Calculated properties

Crystal & Symmetry & Functional & Result & expt. \\
\hline
GdCo2Ga3 & P6/mmm & r2SCAN & maximum on-site magnetic moment 7.13 μ_B; magnetization 0.11 T; absolute DOS spin polarization at E$_{F}$ 27 %; lowest energy among non-FM spin configurations, referenced to FM -8 meV per magnetic atom & - \\
CoAs & Pnma & r2SCAN+rVV10 & maximum on-site magnetic moment 0.36 μ_B; magnetization 0.15 T; absolute DOS spin polarization at E$_{F}$ 49 %; lowest energy among non-FM spin configurations, referenced to FM 11 meV per magnetic atom & - \\
CuF$_{3}$ & R$\bar{3}$c & HSE06 & maximum on-site magnetic moment 1.28 μ_B; magnetization 0.00 T; lowest energy among non-FM spin configurations, referenced to FM -135 meV per magnetic atom & - \\
stannite-type SnMnCu$_{2}$S$_{4}$ & - & PBE & maximum on-site magnetic moment 3.94 μ_B; magnetization 0.00 T; absolute DOS spin polarization at E$_{F}$ 0.0 %; lowest energy among non-FM spin configurations, referenced to FM -10 meV per magnetic atom & ordered moment 4.28 μB (for Mn, at 2 K, by neutron diffraction, on a single crystal), saturation moment per atom 0.5875 μB (in a saturating field, 1.4 K, vibrating-sample magnetometry) \\
CrFeLi$_{2}$O$_{4}$ & P2/c & PBE & maximum on-site magnetic moment 3.65 μ_B; magnetization 0.00 T; lowest energy among non-FM spin configurations, referenced to FM -96 meV per magnetic atom & - \\
SnCuF$_{6}$ & P$\bar{1}$ & r2SCAN & maximum on-site magnetic moment 0.80 μ_B; magnetization 0.00 T; lowest energy among non-FM spin configurations, referenced to FM -1 meV per magnetic atom & - \\
LiV2O4 & Fd-3m & r2SCAN+U & maximum on-site magnetic moment 1.20 μ_B; magnetization 0.50 T; absolute DOS spin polarization at E$_{F}$ 100 %; lowest energy among non-FM spin configurations, referenced to FM 11 meV per magnetic atom & - \\
MoNbF$_{8}$ & Cmmm & r2SCAN+U & maximum on-site magnetic moment 1.59 μ_B; magnetization 0.00 T; lowest energy among non-FM spin configurations, referenced to FM -6 meV per magnetic atom & - \\